crystal & space group & system & observed & method & remark & result \\
\hline
Zr₂CS MAX phase & - & (11-20) surface, 3.4 Å film & - & PBE & - & E_vac − E_F 4.0 eV \\
rock-salt EuO & - & (0 0 1) surface, 9.9 Å film & - & PBEsol & - & magnetic moment per atom 3.5 μB/atom \\
ordered W₀.₅Mo₀.₅GeSi & P4mm, #99 & vanadium-for-W substitution, 1 in 4 & - & MACE-MPA-0 (machine-learned potential) & - & substitutional energy -0.6 eV \\
Ni2 Pd3 Si3 V1 & Amm2, #38 & - & - & PBEsol & - & E_form -0.5 eV per atom \\
Ti3WC2 & Ima2 & neutral Ti vacancy (site 2 of 2), 24-atom cell, from the pure elements & - & r²SCAN+SOC & doubtful: it includes the strain energy of another functional's geometry & defect formation energy 4.0 eV \\
TaNbRu2 & P4/mmm & (110) surface, 6.5 Å film & - & r2SCAN & - & γ_surf 2.6 J m⁻² \\
Hf1 O4 Si1 & I4₁/amd, #141 & (1 1 0) surface, 7.0 Å film & - & PBEsol & - & ionization potential 7.9 eV \\
B3 Fe4 & C2/c, #15 & - & - & PET-OMat-S (machine-learned potential) & without LO-TO splitting & maximum zone-center phonon frequency (no LO-TO splitting) 745 cm^-1 \\
hexagonal WSi₂ & - & Mn-for-W substitution, 1 in 9 & - & optB88-vdW & doubtful: it includes the strain energy of another functional's geometry & substitutional energy 0.3 eV \\
ordered CoAs₀.₅Sb₀.₅ & Cm, #8 & - & - & PBEsol & - & volume 15 Å³/atom \\
L21 Ni₂MnSn & - & - & saturation moment per atom = 1.002 μB (low-temperature magnetization) & WC & - & magnetic moment per atom 1.0 μB/atom \\
Li & Im-3m & neutral Li interstitial, 54-atom cell, from the pure elements & - & PBE & doubtful: it includes the strain energy of another functional's geometry & defect formation energy 0.5 eV \\
Ge1 O4 Zr1 & I4₁/a, #88 & (0 0 1) surface, 7.9 Å film & - & PBEsol & - & average nearest-neighbour interatomic distance 1.835 Å; separation of the film's two opposite outermost atomic planes 7.047 Å; shortest nearest-neighbor distance 1.782 Å \\
Ge3 Si2 Sn1 & I-4m2, #119 & (1 0 0) surface, 4.1 Å film, hydrogen-capped & - & PBE & - & electron affinity (EA) 3.2 eV \\
Pt1 Si1 Ti1 & Pnma, #62 & (0 0 1) surface, 11.1 Å film & - & PBE & - & γ_surf 2.2 J m⁻² \\
Mo1 Si6 W2 & Immm, #71 & - & - & PET-OMAD-S (machine-learned potential) & - & lowest zone-center optical phonon frequency (negative if imaginary) 130.7 cm^-1 \\